First-principles data

Zn₃Cd₂Se₃TeS (Cm) / HSE06 / ρ: 5.289 g/cc / average nearest-neighbor distance: 2.487 Å / lattice parameter along the a axis: 13.96 Å / unit-cell parameter b: 4.151 Å / lattice constant c: 10.25 Å / conventional-cell β: 120.2 °
NaN₃ (sodium nitride) (C2/m) / optPBE-vdW / atomic volume: 14.4 A^3/atom
Ta₄V₂N₃ (tantalum vanadium nitride) (C2/m) / PET-OMat-S (machine-learned potential) / shear modulus (VRH average): 107.0 GPa / Young's modulus E in the Hill approximation: 282.2 GPa / highest phonon frequency at q = 0 for the cell used in the calculation: 634.9 cm⁻¹ / formation energy referenced to the P3̄1m phases of Ta₂N and V₂N: 45.26 meV per atom / isotropic Poisson ratio (VRH): 0.318 / longitudinal acoustic velocity (polycrystalline average): 5.617 km/s
NaBa2CsCl6 (R3) / PET-MAD-S 1.6+D3(BJ) (machine-learned potential) / C44: 7.01 GPa / isotropic Poisson ratio (VRH): 0.370 / longitudinal acoustic velocity (polycrystalline average): 2.965 km/s / transverse elastic wave velocity in the polycrystal: 1.347 km/s / Debye characteristic temperature from elastic data: 137.2 K
BaPt4Zn (F-43m) / r²SCAN / formation enthalpy: -0.45 eV atom⁻¹
Y6C3Se2S (C2/m) / r²SCAN+D3(BJ)-ATM (remark: doubtful: the gap is so narrow that the bands may be crossed or inverted) / computed VBM–CBM gap: 0.09 eV
Rb₂AgBi intermetallic (Cmcm) / TASK / CBM effective mass: 0.29 m₀
Zr₂PdAl₂ intermetallic (P4/mbm) / EAM (force field) (remark: doubtful: the cell is unstable against strain in DFT) / C11: -112.5 GPa / C12: 321.5 GPa / C13: 100.7 GPa / C33: 116.0 GPa / C44: 29.92 GPa
WH (tungsten hydride) (P6₃/mmc), -1.5% isotropic strain within the (0001) plane / GGA-PBEsol (remark: without LO-TO splitting) / maximum zone-center phonon frequency (no LO-TO splitting): 1079 cm⁻¹
rhombohedral perovskite AlBiO₃, (112̄0)-plane biaxial strain: +2.4%, cell clamped out of plane / DD-RSH-CAM / computed lowest direct band-gap energy E_dir: 5.262 eV
ZnV₂O₆ (zinc vanadium oxide) (C2), [010], [001] shear strain component = +3.6% / PET-MAD-S 1.6 (machine-learned potential) (remark: doubtful) / energy relative to the unstrained structure: 1.993 meV per atom / shear stress τ: 1.310 GPa
CaNi₃Al₂ intermetallic (P6/mmm), pressure: 2 GPa / LAK / computed VBM–CBM gap: 0.00 eV
CaNiSi₂ (calcium nickel silicide) (C2/m) / r²SCAN+rVV10 / computed VBM–CBM gap: 0.00 eV
Ga₂Al₃PAs₄ (Imm2), pressure: 2 GPa / GGA-PBEsol (remark: without LO-TO splitting) / maximum zone-center phonon frequency (no LO-TO splitting): 427 cm⁻¹
HfLiNi (I4mm) / GGA-PBEsol (remark: without LO-TO splitting) / maximum zone-center phonon frequency (no LO-TO splitting): 514 cm⁻¹
cubic TaKO₃, Pm-3m starting model / r²SCAN / atomic volume: 12.8 A^3/atom; vs experimental value: volume 12.69 Å³/atom (298 K, diffraction)
HfRhNiCu intermetallic (Pmmm), +1.6% isotropic strain within the (001) plane / r²SCAN+rVV10 (remark: doubtful) / energy relative to the unstrained structure: 6.634 meV per atom
half-Heusler SnAuMg / r²SCAN / electron-phonon resistivity at 300 K: 7.5 μΩ·cm
CdHgZn₂S₄ (cadmium mercury zinc sulfide) (Cm), +1.5% strain applied along the [010] axis / evGW0@r²SCAN / computed lowest direct band-gap energy E_dir: 2.219 eV
isoferroplatinum (FePt₃) / EAM (force field) / highest phonon frequency at q = 0 for the cell used in the calculation: 204.2 cm⁻¹
MgNi (R-3m) / PBEsol+SOC / near-Fermi-level density of states (DOS, window half-width ≈ 0.2 eV): 0.749 states/eV per atom
ScGaAl₂N₄ (scandium gallium aluminum nitride) (R3m) / r²SCAN / CBM effective mass: 1.94 m₀
CaSi2Al2 (P4/nmm) / GGA-PBEsol / near-Fermi-level density of states (DOS, window half-width ≈ 0.2 eV): 0.393 states/eV per atom
Ti₄AuCu intermetallic (P4/mmm), in the unit cell of Ti₄NiCu / LDA / near-Fermi-level density of states (DOS, window half-width ≈ 0.2 eV): 0.599 states/eV per atom
FeNiP (iron nickel phosphide) (P6̄2m), [112̄0], [0001] shear strain component = +5.4% / GGA-PBEsol / near-Fermi-level density of states (DOS, window half-width ≈ 0.2 eV): 0.628 states/eV per atom / DOS spin polarization near E_F: -69.66 % / largest local spin magnetic moment μ_spin: 1.302 μ_B / energy relative to the unstrained structure: 12.08 meV per atom / shear stress τ: 6.758 GPa
Sr₂AuCoSi₂ (strontium gold cobalt silicide) (P4̄m2) / PBEsol+SOC (remark: not the ground state) / computed VBM–CBM gap: 0.00 eV
HgNi intermetallic (Pm3̄m), -0.75% isotropic strain within the (001) plane / vdW-DF2 / near-Fermi-level density of states (DOS, window half-width ≈ 0.2 eV): 0.728 states/eV per atom / mean carrier speed at the Fermi energy: 4.762 10⁵ m/s / energy relative to the unstrained structure: 0.092 meV per atom / average in-plane stress (tensile positive): -0.155 GPa
LuCu₄In intermetallic (F4̄3m), +3.6% isotropic strain within the (001) plane / HISS / computed VBM–CBM gap: 0.00 eV
Bi₂Mg₄AsPO₁₂ (Amm2) / HSE06 (remark: doubtful: it includes the strain energy of another functional's geometry) / formation energy referenced to the Cmcm phases of Mg₂BiPO₆ and Mg₂BiAsO₆: 3.420 meV per atom
GaInPAs (Pmc2₁) / GGA-PBEsol / computed VBM–CBM gap: 0.48 eV
MgY3C (Pm-3m) / MACE-MPA-0 (machine-learned potential) / lowest optical phonon frequency at Γ (imaginary shown as negative): 95.12 cm⁻¹
LaAgCdSb2 (P3m1) / DD-r²SCANH / computed lowest direct band-gap energy E_dir: 1.043 eV